| Compound | Space group | System | observed | Theory | Remark | Result |
|---|---|---|---|---|---|---|
| Ba2GdReO6 | Fm-3m | - | - | PBE+U | - | a-axis length 8.516 Å |
| Mo4CrMn3 | P4/mmm | under biaxial strain of +1% in the (001) plane | - | r²SCAN | doubtful | a-axis length 3.064 Å; cell parameter along the c axis 12.12 Å; density 8.770 g/cm^3; mean NN distance 2.634 Å; distance from chromium to the closest atom in its first coordination shell 2.612 Å; maximum distance from Cr to its first-shell neighbors 2.612 Å |
| C6H16ClIN2Zn | C2/c | at 1 GPa | - | r2SCAN+D3(BJ) | - | a-axis length 22.16 Å; length of lattice vector b 7.027 Å; cell parameter along the c axis 14.52 Å; density 2.160 g/cm^3; mean NN distance 1.249 Å; distance from zinc to the closest atom in its first coordination shell 2.075 Å |
| Pb2CdZnSe4 | Pm | at 2 GPa | - | HSE06 | - | a-axis length 6.447 Å; length of lattice vector b 4.129 Å; cell parameter along the c axis 8.981 Å; density 6.318 g/cm^3; mean NN distance 2.584 Å; distance from zinc to the closest atom in its first coordination shell 2.455 Å |
| Ta3CrAl2C2 | P3m1 | under biaxial strain of +1% in the (0001) plane | - | r²SCAN | - | a-axis length 3.066 Å; cell parameter along the c axis 13.42 Å; density 10.23 g/cm^3; mean NN distance 2.276 Å; distance from chromium to the closest atom in its first coordination shell 2.002 Å; maximum distance from Cr to its first-shell neighbors 2.002 Å |
| FeB | Cmcm | - | a = 2.951, b = 7.564, c = 2.953 Å (powder, X-ray diffraction, on the paper's own axes); FeB (Pnma): density 6.75 g/cm³ | PBEsol | - | a-axis length 2.837 Å; length of lattice vector b 7.396 Å; cell parameter along the c axis 2.954 Å; density 7.143 g/cm^3; mean NN distance 1.965 Å; distance from boron to the closest atom in its first coordination shell 1.819 Å |
| RbKC2 | Pmmn | - | - | HSE06 | - | a-axis length 4.725 Å; length of lattice vector b 5.722 Å; cell parameter along the c axis 7.831 Å; density 2.331 g/cm^3; mean NN distance 2.157 Å |
| Ti3PtS8 | R-3m | under biaxial strain of +1.5% in the (0001) plane | - | HSE06+D3 | - | a-axis length 6.862 Å; cell parameter along the c axis 17.85 Å; density 4.074 g/cm^3; mean NN distance 2.404 Å; distance from sulfur to the closest atom in its first coordination shell 2.398 Å; maximum distance from S to its first-shell neighbors 2.426 Å |
| KRb5Au2Br4 | C2/m | - | - | HSE06 | - | a-axis length 8.546 Å; length of lattice vector b 14.85 Å; cell parameter along the c axis 8.545 Å; density 3.839 g/cm^3; mean NN distance 3.445 Å; β angle of the conventional unit cell 109.7 degrees |
| SrNiCoSn2 | P4/nmm | under biaxial strain of -1% in the (001) plane | - | r²SCAN | - | a-axis length 4.482 Å; cell parameter along the c axis 10.20 Å; density 7.175 g/cm^3; mean NN distance 2.720 Å; distance from nickel to the closest atom in its first coordination shell 2.558 Å; maximum distance from Ni to its first-shell neighbors 2.558 Å |
| CCl2F3I | Cmce | - | - | r2SCAN+D3(BJ) | - | a-axis length 6.885 Å; length of lattice vector b 8.013 Å; cell parameter along the c axis 21.33 Å; density 3.012 g/cm^3; mean NN distance 1.783 Å |
| rhombohedral Sb | - | - | a = 4.307, c = 11.273 Å (A7, 299 K), density 6.69 g/cm³ (300 K) | r2SCAN+D3(BJ) | - | a-axis length 4.331 Å; cell parameter along the c axis 11.25 Å; density 6.637 g/cm^3; mean NN distance 2.918 Å; distance from antimony to the closest atom in its first coordination shell 2.918 Å; maximum distance from Sb to its first-shell neighbors 2.918 Å |
| Pb2STe | P4/mmm | - | - | PBEsol | - | a-axis length 4.387 Å; cell parameter along the c axis 6.210 Å; density 7.975 g/cm^3; mean NN distance 3.102 Å |
| TiO2 | P63/mmc | at 4 GPa | TiO2 (rutile, P42/mnm) at ambient pressure: density 4.2 g/cm³ (specific gravity) | PBEsol | - | a-axis length 5.829 Å; cell parameter along the c axis 9.495 Å; density 1.899 g/cm^3; mean NN distance 1.783 Å; distance from oxygen to the closest atom in its first coordination shell 1.783 Å; maximum distance from O to its first-shell neighbors 1.783 Å |
| In4AlN5 | Cm | under biaxial strain of -1.5% in the (001) plane | - | r²SCAN | - | a-axis length 11.26 Å; length of lattice vector b 3.380 Å; cell parameter along the c axis 8.475 Å; density 6.493 g/cm^3; mean NN distance 2.044 Å; distance from indium to the closest atom in its first coordination shell 2.138 Å |
| TiMo2Si3C6 | P3m1 | - | - | r²SCAN | - | a-axis length 3.153 Å; cell parameter along the c axis 16.12 Å; density 4.740 g/cm^3; mean NN distance 1.934 Å |